Simulation summary

| formula | symmetry | system | method | remark | result | expt. |
|---|---|---|---|---|---|---|
| cubic perovskite YAlO3 | Pm-3m | - | MACE-MPA-0+D3(BJ) (machine-learned potential) | - | bulk modulus 203 GPa | YAlO3 (Pnma): bulk modulus 192 GPa |
| CuAlO2 | P3m1 | - | AM05 | - | mean Fermi velocity 1.129 10⁵ m/s | - |
| ordered Hf0.25Zr0.75O2 | Pmm2 | - | HSE06@PBE | - | theoretical smallest direct gap 6.233 eV | - |
| HfSn3Se8 | I-42m | - | r²SCAN | - | density 6.263 g/cm³; mean distance to the nearest neighbour 2.624 Å; lattice constant a 6.402 Å; lattice constant c 15.09 Å; mean distance from the Se site to its 2 nearest neighbours 2.637 Å | - |
| ordered WS0.75Se1.25 | P3m1 | ordered P3m1 structure with 15% unlike-atom pairs | PBE+D3(BJ) | - | formation energy -0.69 eV per atom | - |
| AlGaO3 | R32 | - | r²SCAN | - | theoretical smallest direct gap 4.928 eV | AlGaO3 (alloy, R-3c): band gap 6.45 eV (film, XPS energy-loss onset) |
| ordered Hf0.5Ti0.5O2 | P-4m2 | - | HSEsol | - | theoretical smallest direct gap 3.954 eV | - |
| CsTiBr3 | P6_3/mmc | biaxial ε_∥ = +2%, (0001) plane | PW91 | doubtful: the k-mesh, or the interpolation on it, may be too coarse | largest spin moment on one atom 1.242 μB | - |
| Ti5Mo2C3N4 | Cm | biaxial ε_∥ = +1.5%, (001) plane | MACE-MPA-0 (machine-learned potential) | - | energy relative to the unstrained cell 8.220 meV/atom; mean in-plane stress, positive in tension 8.642 GPa | - |
| NaCoVF6 | P321 | - | PBE+U | - | volume 12.4 Å³ per atom | - |
| MnZnO3 | R32 | - | HSE | - | magnetic moment 0.00 μB per atom | - |
| LaNbO4 | P-4m2 | constrained to the YNbO4 lattice | DFT-LDA | - | electron effective mass 0.76 electron masses | - |